Simulation summary

monoclinic RbVOBr4 (C2) / HSE06+D3(BJ) / computed smallest direct gap 2.000 eV
tetragonal Zr2FeGaC (P4/mmm) / GGA-PBEsol (remark: not the ground state) / volume 15 Å³/atom
SnGeS3, two-dimensional crystal, +2% biaxial strain in its plane / DFT-LDA / ionization energy 5.8 eV
trigonal BeMg2Se2Te (P3m1) / PBEsol+SOC / hole mass (harmonic mean over directions) 0.360 m_e
Sr2Pd4As3Sb (P-4m2) / N12 / volume 20 Å³/atom
monoclinic UCo2Ni2In (Pm) / r2SCAN+rVV10 / energy of formation -0.1 eV/atom
tetragonal V7Ni (I4/mmm) / MEAM (force field) / volume 13 Å³/atom
monoclinic Sr2HfPtO6 (C2/m) / HSE03 / computed smallest direct gap 3.307 eV
rhombohedral Pt6Al8Si (R-3), on the lattice of Pt6Ga8Si / r²SCAN / computed band gap 0.0 eV
tetragonal LaCuZnGe2 (I-4m2) / HSE12 / volume 19 Å³/atom
monoclinic BiS2 (C2/m) / r2SCAN+D3(BJ) / computed band gap 1.3 eV; vs expt.: band gap 1.1 eV (monoclinic high-pressure phase, powder, UV-Vis-NIR spectroscopy)
tetragonal K2NaSbO4 (I-4) / RPA@r2SCAN (remark: doubtful: it includes the strain energy of another functional's geometry) / energy of formation -1.8 eV/atom